{"formula": "TiMoSeTe3", "case": "sheet", "xc": "DFT (LDA)", "remark": "doubtful", "electron work function [eV]": 5.30}
{"formula": "rhombohedral ordered MgS0.8Se0.2", "sg": "R3m", "xc": "PBE0+D3(BJ)", "calculated bandgap [eV]": 4.31}
{"formula": "FeCoF4", "sg": "Cmmm", "xc": "SevenNet-0 (machine-learned potential)", "lowest optical phonon frequency at Γ (imaginary shown as negative) [cm⁻¹]": 60.78}
{"formula": "orthorhombic NiNaKF4", "sg": "Fmm2", "case": "(110) biaxial strain, ε = -1%", "xc": "PET-OMat-S+D3(BJ) (machine-learned potential)", "strain energy E_s [meV atom⁻¹]": 0.818, "average in-plane stress (σ_xx + σ_yy)/2 (tensile > 0) [GPa]": -0.963}
{"formula": "simple cubic elemental silicon", "case": "at a pressure of 10 GPa", "xc": "DFT-PBEsol", "C44 [GPa]": 0.79}
{"formula": "trigonal HfSSe", "sg": "P3m1", "case": "25% unlike-species pairs, P3m1 ordering", "xc": "PBE+D3(BJ)", "V/N [Å3/atom]": 22.9}
{"formula": "rhombohedral ordered Ge0.125Si0.875C", "sg": "R3m", "case": "(0001) biaxial strain, ε = +1.6%", "xc": "r²SCAN+rVV10", "conduction-band effective mass [m_0]": 0.43}
{"formula": "tetragonal Ni2YSi2", "sg": "I4/mmm", "case": "at a pressure of 4 GPa", "observed": "Ni2YSi2 (I4/mmm) at ambient pressure: a = 3.955, c = 9.568 Å (powder, X-ray diffraction)", "xc": "DFT-PBEsol", "lattice constant a [Å]": 3.890, "unit-cell parameter c [Å]": 9.380, "mass density [g/cc]": 6.142, "average nearest-neighbor distance [Å]": 2.409, "shortest Si nearest-neighbour distance [Å]": 2.263, "maximum distance from Si to its first-shell neighbors [Å]": 2.377}
{"formula": "orthorhombic zirconium disilicide (ZrSi2)", "sg": "Cmcm", "case": "(001) biaxial strain, ε = +0.5%", "observed": "unstrained ZrSi2 (Cmcm): band gap 0 eV (metallic, no gap)", "xc": "vdW-DF2", "calculated bandgap [eV]": 0.00}
{"formula": "tetragonal NiCo2Fe", "sg": "I4/mmm", "xc": "EAM (force field)", "C44 [GPa]": 108.1, "Poisson's ratio (Voigt–Reuss–Hill average)": 0.344}
{"formula": "rhombohedral SbI3", "sg": "R-3", "case": "+0.5% biaxial strain in the (0001) plane", "observed": "unstrained SbI3 (R-3): static permittivity 9.1 (at 3.75e8 Hz)", "xc": "PBE+D3(BJ)", "ε(0)": 16.4}
{"formula": "Li2ZrWO6", "sg": "P4/m", "xc": "DFT-PBE", "remark": "doubtful", "conduction-band effective mass [m_0]": 0.65}
{"formula": "TaTeSe", "case": "sheet, on the lattice of MoTeSe", "xc": "DFT-PBEsol", "remark": "without LO-TO splitting", "top zone-centre optical mode [cm⁻¹]": 258}
{"formula": "zinc-blende aluminum monophosphide", "sg": "F-43m", "case": "+2.25% shear, axes [110] and [001]", "xc": "GFN1-xTB (tight binding)", "strain energy E_s [meV atom⁻¹]": 1.634, "shear stress [GPa]": 1.098}
{"formula": "YCl3", "case": "sheet, on the lattice of InCl3", "xc": "PW91", "ionization potential (IP) [eV]": 8.34}
{"formula": "trigonal Zn2HgCdS4", "sg": "P3m1", "xc": "DFT-r2SCAN", "V/N [Å3/atom]": 22.5}
{"formula": "orthorhombic CoFe3", "sg": "Cmmm", "case": "+3% strain along the [010] axis, no transverse cell relaxation", "xc": "DFT-PBE", "near-Fermi-level density of states (DOS, window half-width ≈ 0.2 eV) [states/eV per atom]": 0.665, "mean Fermi velocity ⟨v_F⟩ [10⁵ m/s]": 3.703, "DOS spin polarization near E_F [%]": -31.14, "largest on-site spin moment [Bohr magnetons]": 2.573, "longitudinal stress in uniaxial tension (+) or compression (−) [GPa]": 8.152}
{"formula": "trigonal ordered Ge0.25Si0.75", "sg": "P3m1", "case": "(10-10) biaxial strain, ε = +2%", "xc": "DFT-PBE", "calculated lowest direct bandgap [eV]": 0.498}
{"formula": "orthorhombic ordered Ge1.5Si1.5N4", "sg": "Imm2", "xc": "GLLB-SC", "conduction-band effective mass [m_0]": 0.39}
{"formula": "half-Heusler SnAuMg", "case": "-1.2% [110] uniaxial strain", "xc": "DFT-PBEsol", "calculated bandgap [eV]": 0.00}
{"formula": "B2 AlRu", "sg": "Pm-3m", "observed": "band gap 0 eV (metallic, no gap)", "xc": "AM05+SOC", "calculated bandgap [eV]": 0.00}
{"formula": "rhombohedral Ni2BaAs2O8", "sg": "R-3", "observed": "volume 12.82 Å³/atom (diffraction)", "xc": "DFT-PBEsol", "V/N [Å3/atom]": 12.7}
{"formula": "orthorhombic ReMo3S8", "sg": "Imm2", "xc": "DFT-r2SCAN", "remark": "doubtful: it includes the strain energy of another functional's geometry", "formation energy per atom [eV per atom]": -0.81}
{"formula": "InHF2", "sg": "P4/mmm", "case": "+3% biaxial strain in the (001) plane", "xc": "DFT-PBE", "strain energy E_s [meV atom⁻¹]": 18.85, "average in-plane stress (σ_xx + σ_yy)/2 (tensile > 0) [GPa]": 5.673}